compound & space group & case & theory & remark & result & experiment \\
\hline
monoclinic Y5ZrN6 & C2/m & S(i) center & r²SCAN & with one N atom pushed out of its site, with the framework broken & binding energy of one added S atom -1.98 eV & - \\
tetragonal La2Pd4GaGe3(001) surface & P4mm & - & RPBE & - & adsorption energy of H by RPBE -0.13 eV & - \\
triclinic TeSe3O & P1 & - & r²SCAN+rVV10 & - & bulk modulus 15 GPa & - \\
orthorhombic PtSi2 & Pnnm & - & HSE & - & calculated band gap 0.00 eV & - \\
pyrite-type FeSe2 & - & - & r²SCAN & - & magnetic moment 0.00 μB/atom & - \\
monoclinic RbBSe3 & P2_1/c & - & r²SCAN & - & calculated band gap 1.89 eV & - \\
triclinic Ba16MgMn7I48 & P-1 & - & r²SCAN+U+rVV10 & - & calculated band gap with spin-orbit coupling 3.31 eV & - \\
rhombohedral Ca3Pd2 & R-3 & V(Ca)^{×} center & r²SCAN & - & change of the net moment by a vacancy 0.00 μB & - \\
orthorhombic ScCoGe(101) surface & Pnma & - & r²SCAN & on (101), O next to Sc, H to Co and Sc & barrier to splitting adsorbed H2O in r2SCAN 0.21 eV; transition-state energy for splitting H2O in r2SCAN -0.733 eV & - \\
Ca3MoO6 & R-3 & interstitial C & r²SCAN, against HSE06's band edges & - & defect's donor level, below the conduction-band bottom 0.50 eV; defect's deepest level, from the nearer band edge 1.29 eV & - \\
hexagonal CuZn3 & P6_3/mmc & - & r²SCAN & - & bulk modulus 117 GPa & - \\
orthorhombic Cu2SnSe2S(310) surface & Cmc2_1 & - & r²SCAN+rVV10 & - & surface energy 0.46 J/m2 & - \\
TiZn3Ga3 & R-3m & - & r²SCAN & - & density 6.53 g/cm³; energy above competing phases 19 meV/atom; cohesive energy 2.73 eV/atom; states at Fermi level 0.30 per eV per atom & - \\
rhombohedral RbTaI6 & R-3 & - & r²SCAN+rVV10 & - & formation energy -0.82 eV/atom & - \\
cubic TaTc & Pm-3m & - & r²SCAN & - & formation energy -0.58 eV/atom & - \\
cubic YMgNi4 & F-43m & - & r²SCAN & - & bulk modulus 133 GPa & - \\
tetragonal Ti5SiSb2 & I4/mcm & - & GGA-PBEsol & - & bulk modulus 135 GPa & - \\
orthorhombic Ba3SnO4 & Pnma & - & HSE & - & calculated band gap 3.55 eV & - \\
HfSn3O8 & P2 & - & r²SCAN & - & volume 12.0 Å³/atom & - \\
cubic Zr3Ga & Pm-3m & face: (1 1 1) & r²SCAN & - & surface energy of the lowest termination of (111) 1.76 J/m²; work function of the lowest termination of (111) 4.06 eV & - \\
tetragonal Mg2HgZn2Se5 & I-4m2 & - & r²SCAN & - & calculated band gap 1.41 eV & - \\
triclinic Sb8Se9S3 & P-1 & Pd(Sb) center & r²SCAN+rVV10, against HSE06's band edges & - & defect's donor level, below the conduction-band bottom 1.20 eV; defect's acceptor level, above the valence-band top 0.28 eV; defect's deepest level, from the nearer band edge 0.31 eV & - \\
spinel Lu2MgS4 & - & - & r²SCAN+rVV10 & - & density 5.14 g/cm³; energy above competing phases -6 meV/atom; cohesive energy 5.49 eV/atom & - \\
γ-CoV2O6 & P-1 & - & r²SCAN+U & the magnetic order is undecided & largest atomic moment 2.58 μB; magnetisation 0.35 T; lead of parallel spins over the best other order 0.0 meV per magnetic atom & saturation moment per atom 0.3556 μB (single crystal, in a saturating field, magnetisation); CoV2O6 (C2/m): ordered moment 4.77 μB (for Co, 4 K, neutron powder diffraction) \\